Calculated properties

## Ba4PbBr10 in I4/m
DFT-r2SCAN results
formation energy from the elements: -2.36 eV per atom

## Li3PO4 in Pnma, orthorhombic, (010) in-plane biaxial strain of +2%
DFT-r2SCAN results
remark: without LO-TO splitting
ω_max(Γ): 1141 cm^-1
measured: unstrained Li3PO4 (Pnma): highest zone-centre phonon = 1153 cm⁻¹ (powder, infrared absorption)

## indium gallium aluminum antimonide (InGa3Al3Sb7) in R3m, rhombohedral
DFT-PBEsol results
shear modulus (VRH average): 27.88 GPa
modulus of elasticity (Hill average): 70.67 GPa
elastic modulus C11: 91.82 GPa
elastic modulus C12: 32.20 GPa
elastic modulus C13: 27.13 GPa
elastic modulus C33: 99.69 GPa

## Au2HfSSe2 in C2/m, monoclinic
rSCAN results
calculated band gap: 0.43 eV

## strontium tin sulfide (Sr4SnS5) in I4/m, tetragonal
DFT-HSE06 results
calculated band gap: 2.26 eV

## gallium aluminum nitride (GaAl4N5) in Imm2, orthorhombic
DFT-PBEsol results
min. optical phonon freq. at Γ (imag. as negative): 154.5 cm^-1
mean electronic dielectric constant ε∞: 4.840
polarization-averaged long-wavelength refractive index: 2.200

## Ta11Cr in Cmmm, at 16 GPa
DFT-r2SCAN results
longest Cr–neighbour distance in the first coordination sphere: 2.733 Å
volume change: -6.620 %

## MgCd3Ga5 intermetallic in Fmm2, orthorhombic, under +3.6% shear between [100] and [001]
r2SCAN+D3(BJ) results
D(E) averaged from about 0.2 eV below to about 0.2 eV above EF: 0.347 states/eV per atom

## rubidium barium arsenide (RbBaAs) in P-62m, hexagonal
DFT-PBEsol results
formation energy from the elements: -0.63 eV per atom

## Ga3In4As4Sb3 in R3m, -2% biaxial strain in the (0001) plane
MACE-MPA-0 (machine-learned potential) results
volume: 28.9 Å³/atom

## cadmium nickel oxide (CdNiO2) in Pmmm, orthorhombic
PBEsol+SOC results
largest single-site spin moment (m_max): 1.364 μ_B
largest magnitude of the atomic orbital moment μL: 0.166 μ_B

## Cr4CN in I-4m2, tetragonal
DFT-r2SCAN results
remark: doubtful: a missing or small moment may come from starting with too little spin, or none
formation energy from the elements: 0.04 eV per atom

## CdI2-type SiS2 in P-3m1, +4.5% shear strain between [0001] and [11-20]
vdW-DF2 results
remark: doubtful
directionally averaged hole effective mass (harmonic mean): 1.124 mₑ

## SnPb4Se5 in R-3m, +1.2% uniaxial strain along [1-100]
DFT-r2SCAN results
mean strain normal to the load axis: -0.366 %

## MoPd3 intermetallic in P6_3/mmc, hexagonal
PET-OMat-S (machine-learned potential) results
shear modulus (VRH average): 77.20 GPa
modulus of elasticity (Hill average): 206.6 GPa
elastic modulus C11: 324.5 GPa
elastic modulus C12: 162.8 GPa
elastic modulus C13: 144.4 GPa
elastic modulus C33: 360.1 GPa

## Cu3Au-type TiIr3, 8 GPa
WC results
D(E) averaged from about 0.2 eV below to about 0.2 eV above EF: 0.662 states/eV per atom
average Fermi velocity: 4.977 10⁵ m/s